r2SCAN+D3(BJ) predicts that 3R-indium monoselenide (-3% uniaxial strain along [1-100], other dimensions held) has a calculated energy gap of 1.06 eV. Experimentally, unstrained InSe (layered bulk crystal, polytype not specified, R3m) has a band gap of 1.35 eV (optical transmission).

RS-DDH gives SiCl3 in R-3 (at 4 GPa) a calculated energy gap of 7.37 eV.

r2SCAN gives SnCuNi2 in P4/mmm an average volume per atom of 12.9 Å³ per atom. Measurements on SnCuNi2 (Fm-3m) find a volume of 13.05 Å³/atom (diffraction).

LDA predicts that Pt2Ir3Gd in P6/mmm has a net magnetic moment μ of 1.14 μB/atom.

PBEsol gives Cd2ZnLa3 in P4/mmm (on the lattice of La3ZnIn2) a (ρλ)_c of 17.52 10⁻¹⁶ Ω m².

r2SCAN predicts that Cu4ScMg in F-43m has a formation energy of -0.23 eV atom⁻¹.

LDA predicts that Ag2AlBSe4 in I-4 has a calculated energy gap of 1.19 eV.

r2SCAN predicts that rutile GeO2 in P42/mnm has a unit-cell parameter a of 4.414 angstrom, a c lattice constant of 2.878 angstrom, a theoretical density of 6.197 g/cm³, an avg. NN distance r_NN of 1.881 angstrom, a shortest O–neighbor distance in the first coordination shell of 1.881 angstrom and a longest O bond length in the first coordination shell of 1.909 angstrom. Experimentally, GeO2 (P42/mnm) has a = 4.395, c = 2.859 Å (rutile) and a density of 6.239 g/cm³ (α, tetragonal, 293 K).